Benchmark for Ca5(AsO4)3F (P-1)

Volume: calculated: r²SCAN 13.34 Å³/atom | lab: 13.46 Å³/atom (diffraction)